Compound	Space group	Theory	Single-crystal elastic constant C33 [GPa]	Single-crystal elastic constant C44 [GPa]	Single-crystal elastic constant C66 [GPa]	experiment
Na2Mg(CO3)2	R-3	LAK	118	28.3	74.3	-
sinoite (disilicon dinitride oxide)	-	rev-vdW-DF2	312	134	71.2	-
NbRh3	Pm-3m	AM05	450	206	206	-
A15 trivanadium silicide	Pm-3n	r²SCANh	322	75.1	75.1	C44 = 81 GPa (A15)
cubic Laves phase lanthanum dialuminide	-	r²SCAN0	156	42.1	42.1	-
rock-salt PbSe	Fm-3m	GGA-PBE	116	17.3	17.3	C44 = 16 GPa (cubic)
B20 cobalt monosilicide	-	BEEF-vdW	366	119	119	C44 = 115.9 GPa (single crystal, 300 K)
neodymium scandate	Pnma	revTPSS	280	86.0	102	-
sodalite-type Ca4Al6WO16	I-43m	r²SCANh	117	57.9	57.9	-
titanite-type CaSi2O5	-	revTPSS	357	22.1	90.5	-
rocksalt europium monoxide	-	BEEF-vdW	183	53.1	53.1	C44 = 54.2 GPa (78 K)
spinel cobalt(II,III) oxide	-	vdW-DF-cx	317	87.7	87.7	-
NaVSi2O6 pyroxene	-	SCAN	291	67.8	102	-
Ti2AlN	P63/mmc	optB86b-vdW	294	130	124	-
B2 TiCo	-	PBE0	284	118	118	C44 = 68 GPa (rectangular parallelepiped resonance)
filled skutterudite PrFe4P12	-	optB86b-vdW	333	115	115	-
CuSiO3·H2O	R-3	SCAN	181	45.2	43.4	-
C15 NbCr2	Fd-3m	r²SCAN+D3	318	75.1	75.1	-
Ti2InC	P63/mmc	vdW-DF3-opt2	256	90.3	112	-
rock-salt LaS	Fm-3m	r²SCAN	201	23.8	23.8	-
PbBi2S4	Pnma	r²SCAN	80.2	31.3	12.2	-
BeTe	F-43m	r²SCAN+D4	103	53.4	53.4	-
KTP-type rubidium titanyl phosphate	-	r²SCAN	171	57.8	48.0	-
rocksalt vanadium nitride	-	vdW-DF3-opt2	656	127	127	VN (cubic, Fm-3m): C44 = 138 GPa (epitaxial single-crystal film on MgO(001), 1.2 um thick, SAW velocity directional variation)
TbPO4	I41/amd	LDA	394	74.9	16.7	-
alpha-titanium	-	GGA-PBE	188	44.1	47.7	C33 = 181 GPa (α (hcp), single crystal, 298 K), C44 = 46.7 GPa (hexagonal, single crystal, 293 K), C66 = 35.2 GPa (single crystal)
lanthanum calcium oxyborate	Cm	r²SCAN+D3	162	32.8	50.3	-
CsCl-type LaAg	Pm-3m	LDA	73.0	24.4	24.4	C44 = 20.9 GPa (270 K, elastic constant measurement)
A15-type V3Ge	-	RPBE	240	48.0	48.0	C44 = 70.66 GPa (A15, single crystal, 77 K)
B1 potassium bromide	-	r²SCAN+D3	43.6	5.2	5.2	C44 = 5 GPa (NaCl type, single crystal)
rock-salt BaS	Fm-3m	r²SCAN0	102	19.8	19.8	-
akimotoite (MgSiO3)	R-3	revPBE	320	85.3	134	C33 = 382 GPa (ilmenite structure, 298 K), C44 = 106 GPa (ilmenite structure, 298 K), C66 = 152 GPa (ilmenite, single crystal)